Calculations on the (110) surface of CaY2Se4 (Imma) (8.7 Å film) with r2SCAN+rVV10 yield a calculated band-gap energy of 2.00 eV.

Calculations on a (100)-oriented surface of NiLaSiN (P4/nmm) (3.8 Å film) with DFT (LDA) yield a calculated band-gap energy of 0.00 eV.

Calculations on the (110) surface of CaIn2SnBi2 (Pmc21) (8.6 Å film) with DFT-PBEsol yield a calculated band-gap energy of 0.00 eV.

With DFT-HSE06, we obtain for MgTa₂O₆ (magnesium ditantalate) (C2/m) a calculated band-gap energy of 6.03 eV. When MgTa2O6 (P42/mnm) is measured, the band gap is 4.28 eV (absorption edge in optical transmission).

With DFT-r2SCAN, we obtain for Mo5WIr4Ni2 (Cm) a calculated band-gap energy of 0.00 eV.

Calculations on a (11-20)-oriented surface of GaNi₂La (R-3m) (12.4 Å film) with DFT-r2SCAN yield a calculated band-gap energy of 0.00 eV.

With DFT-PBEsol, we obtain for W₄Mo₃TaB₄ (Amm2) a calculated band-gap energy of 0.00 eV.

Calculations on a (100)-oriented surface of Sn₂PdLa (Cmcm) (11.2 Å film) with HISS yield a calculated band-gap energy of 0.00 eV.

Calculations on the (110) surface of Sc5Se4S (I4/m) (12.0 Å film) with DFT-HSE06 yield a calculated band-gap energy of 0.00 eV.

Calculations on a freestanding sheet of Mo₃NbS₈ (Cm) (1 layer) with DFT-r2SCAN yield a calculated band-gap energy of 0.00 eV.

With DFT-PBEsol, we obtain for a (11-20)-oriented surface of AlIn₃As₂Sb₂ (P3m1) (6.6 Å film) a calculated band-gap energy of 0.68 eV.

With DFT-HSE06, we obtain for a (110)-oriented surface of Hf₅Te₄ (I4/m) (15.0 Å film) a calculated band-gap energy of 0.00 eV.